ordered Si0.3Ge0.7 (No. 160), under biaxial strain of +1% in the (0001) plane by Tersoff (force field) → strain-induced change in total energy 2.598 meV atom⁻¹, average in-plane normal stress (+ tensile, − compressive) 1.881 GPa
Bi2MgSn (No. 122) by r2SCAN → average volume per atom 37.7 Å³/atom
LiNaAg2I4 (I-42m) by PBEsol → heat of formation -0.85 eV atom⁻¹
Ca6Sn2O (Fm-3m) by PBEsol (remark: doubtful: the gap is so narrow that the bands may be crossed or inverted) → calculated minimum direct band gap 0.250 eV
AsIn6P5 (No. 115) by PBEsol (remark: doubtful) → lattice thermal conductivity in the c direction at 300 K 24.82 W/m·K
CuRhS2 (No. 164) by PBEsol → average volume per atom 14.6 Å³/atom
In2Pd (No. 129) by r2SCAN+SOC (remark: doubtful: it includes the strain energy of another functional's geometry) → heat of formation -0.31 eV atom⁻¹
AlP (No. 136), -1.5% strain applied along the [001] axis by PBEsol → frequency of the lowest Γ-point optical mode (negative values denote imaginary frequencies) 42.04 cm-1, direction-averaged lattice contribution to the thermal conductivity at 300 K 36.44 W/m·K, lattice contribution to the thermal conductivity normal to the c axis at 300 K 31.91 W/m·K, lattice thermal conductivity in the c direction at 300 K 45.50 W/m·K, mean κ_lat of the monoisotopic crystal at T = 300 K 36.44 W/m·K; vs experimental value: unstrained AlP (F-43m): thermal conductivity 0.9 W/(cm K) (300 K); unstrained AlP (zincblende, F-43m): thermal conductivity 90 W/(m K) (298 K)
YPtInAl4 (P4/mmm) by AM05 → density of states within about 0.2 eV of the Fermi energy 0.387 states/eV per atom
AlBaGaSe4 (No. 40) by r2SCAN+D4 → CBM effective mass 0.46 mₑ
CoMg4 (No. 87) by r2SCAN → frequency of the lowest Γ-point optical mode (negative values denote imaginary frequencies) 163.4 cm-1
chalcopyrite CuGaS2 (No. 122), -1% strain applied along the [110] axis by PBEsol (remark: without LO-TO splitting) → highest phonon wavenumber at q = 0 (without LO–TO splitting) 359 cm-1; vs experimental value: unstrained CuGaS2 (chalcopyrite, I-42d): highest zone-centre phonon 372 cm⁻¹ (Raman spectroscopy)